Simulation summary

Experiment gives GaSb (F-43m) a band gap of 0.68 eV (sphalerite, 298 K). At the HSE06 with spin-orbit coupling level, GaSb-I (cell and ions relaxed in r2SCAN+rVV10) shows a calculated band gap of 0.6 eV. According to PBE0, Ag<sub>2</sub>I<sub>3</sub>O<sub>11</sub>V [Pbca, orthorhombic] has a calculated band gap of 3.5 eV. As measured, Ba2GaTe5Y (Cmc21) has a band gap of 1.08 eV (powder, diffuse reflectance). According to TASK, Ba<sub>2</sub>GaTe<sub>5</sub>Y [Cmc2<sub>1</sub>, orthorhombic] (cell and ions relaxed in r2SCAN+rVV10) has a calculated band gap of 1.2 eV. Measurements on As2Zn (P21/c) find a band gap of 0.9 eV (298 K). At the revTPSS level, monoclinic As<sub>2</sub>Zn shows a calculated band gap of 0.3 eV. Experiment gives O4VY (I41/amd) an optical gap of 4.0 eV (approximate absorption edge). At the r2SCANh level, wakefieldite (O<sub>4</sub>VY) (geometry optimized with r2SCAN) shows a calculated band gap of 4.2 eV. In experiments on S3Y2 (P21/m), the band gap is 2.58 eV (monoclinic). At the BLYP level, delta-S<sub>3</sub>Y<sub>2</sub> shows a calculated band gap of 1.7 eV. According to r2SCANh, 9R-BaO<sub>3</sub>Ru [R-3m, rhombohedral] has a calculated band gap of 1.2 eV. In the lab, Bi12GeO20 (I23) shows a band gap of 3.25 eV (optical). At the QSGW level, Bi12GeO20 [I23] (on the r2SCAN structure) shows a calculated band gap of 4.8 eV. Experimentally, O3W (P21/c) has a band gap of 2.6 eV (n-type). At the PBE+D3 level, monoclinic O<sub>3</sub>W [P2<sub>1</sub>/c, monoclinic] (remark: D3 may have made this false) shows a calculated band gap of 1.5 eV. According to B3LYP, α-BeCl<sub>2</sub> (remark: it relaxed far from the starting structure) has a calculated band gap of 7.9 eV. At the PBE level, BiO<sub>12</sub>P<sub>3</sub>Pb<sub>3</sub> [Cc, monoclinic] shows a calculated band gap of 3.6 eV. According to HSEsol, O<sub>3</sub>SeZn [Pbca, orthorhombic] has a calculated band gap of 5.8 eV. When LaSi2 (I41/amd) is measured, the band gap is 0 eV (a metal, no gap). According to BEEF-vdW, alpha-ThSi2-type LaSi<sub>2</sub> has a calculated band gap of 0.0 eV. At the LC-ωPBE level, Al<sub>4</sub>B<sub>14</sub>Ba<sub>6</sub>O<sub>33</sub> [P-1, triclinic] (geometry optimized with r2SCAN) shows a calculated band gap of 11.8 eV. At the r2SCANh level, AgVO2(IO3)2 [Pccn] (on the r2SCAN structure) shows a calculated band gap of 2.3 eV. In the lab, CdCsSe3Tb (Cmcm) shows a band gap of 2.6 eV (single crystal, (001) face). At the r2SCAN0 level, CdCsSe<sub>3</sub>Tb [Cmcm, orthorhombic] (remark: 4f levels left out) shows a calculated band gap of 4.1 eV. Experiment gives GaTe (C2/m) a band gap of 1.66 eV (298 K). At the G0W0@r2SCAN level, monoclinic GaTe [C2/m, monoclinic] (cell and ions relaxed in r2SCAN+rVV10) shows a calculated band gap of 1.9 eV. In the lab, BaS (Fm-3m) shows a band gap of 3.78 eV. At the r2SCAN-L level, rock-salt BaS [Fm-3m, cubic] shows a calculated band gap of 2.4 eV. At the optB88-vdW level, In<sub>4</sub>P<sub>6</sub>S<sub>18</sub> [P2<sub>1</sub>/c, monoclinic] shows a calculated band gap of 1.3 eV. When CuGd2O4 (I4/mmm) is measured, the band gap is 1.41 eV (powder, diffuse reflectance). At the r2SCAN0 level, CuGd<sub>2</sub>O<sub>4</sub> [I4/mmm, tetragonal] shows a calculated band gap of 4.0 eV. According to r2SCAN+rVV10, double perovskite Ca<sub>2</sub>InNbO<sub>6</sub> has a calculated band gap of 4.1 eV. Experiment gives BiClTe (P63mc) a band gap of 0.77 eV (an absorption edge that doping may raise slightly, at 5 K, by infrared transmission, on thin flakes). At the HSE06 level, BiClTe [P6<sub>3</sub>mc, hexagonal] shows a calculated band gap of 2.0 eV. According to r2SCANh, Ba3MgSb2O9 [P63/mmc] has a calculated band gap of 4.8 eV. In experiments on Ba0.5Sr0.5TiO3 (alloy, Pm-3m), the optical gap is 3.2 eV (film, spin-coated at 8000 rpm on Si, annealed at 850 C, Tauc plot from reflectance). According to revTPSS, BaO<sub>6</sub>SrTi<sub>2</sub> [Fm-3m, cubic] has a calculated band gap of 1.9 eV.